Simulation summary

Task: estimate the DFT-r2SCAN result for Sc3BN (space group #63).
Answer: shear modulus of elasticity 85.7 GPa and tensile modulus 209 GPa

Q: What does DFT-r2SCAN give for EuCaSi4 (space group #164)?
A: The shear modulus of elasticity is 39 GPa and the tensile modulus is 97 GPa.

Q: What does DFT-r2SCAN give for Nb2Si (space group #140)?
A: The shear modulus of elasticity is 108 GPa and the tensile modulus is 274 GPa.

Task: estimate the r2SCAN+rVV10 result for AuAgBaTe2 (space group #62).
Answer: shear modulus of elasticity 16.9 GPa and tensile modulus 45 GPa

Task: estimate the DFT-r2SCAN result for Heusler SnCuRh2 (space group #225).
Answer: shear modulus of elasticity 72 GPa and tensile modulus 194 GPa

Q: What does DFT-r2SCAN give for B2 AuGd?
A: The shear modulus of elasticity is 32 GPa and the tensile modulus is 85 GPa.

Task: estimate the DFT-r2SCAN result for AgNiTi4 (space group #123).
Answer: shear modulus of elasticity 55 GPa and tensile modulus 146 GPa

Task: estimate the DFT-r2SCAN result for Ruddlesden-Popper strontium orthotitanate (space group #139).
Answer: shear modulus of elasticity 82 GPa and tensile modulus 207 GPa

Task: estimate the DFT-PBE result for cerium tetraboride (space group #127).
Answer: shear modulus of elasticity 168.6 GPa and tensile modulus 386 GPa

Q: What does DFT-r2SCAN give for MgB2C2 (space group #58)?
A: The shear modulus of elasticity is 127.2 GPa and the tensile modulus is 296 GPa.

Q: What does DFT-r2SCAN give for α-Al4SiC4?
A: The shear modulus of elasticity is 136 GPa and the tensile modulus is 325 GPa.

Q: What does DFT-r2SCAN give for beryllium carbide (space group #225)?
A: The shear modulus of elasticity is 242.7 GPa and the tensile modulus is 523 GPa.
Measurements on it find a Young's modulus of 317 GPa.

Q: What does r2SCAN+rVV10 give for perovskite barium zirconium sulfide?
A: The shear modulus of elasticity is 37 GPa and the tensile modulus is 95 GPa.
As measured, it has a Young's modulus of 84.2 GPa (single crystal, nanoindentation).

Task: estimate the DFT-PBE result for LaIr2Si2 (space group I4/mmm).
Answer: shear modulus of elasticity 100 GPa and tensile modulus 244 GPa

Q: What does DFT-r2SCAN give for Ni2CoB2 (space group #12)?
A: The shear modulus of elasticity is 116 GPa and the tensile modulus is 304 GPa.

Task: estimate the DFT-r2SCAN result for CsPt4Si4 (space group I4/m).
Answer: shear modulus of elasticity 34.3 GPa and tensile modulus 92.8 GPa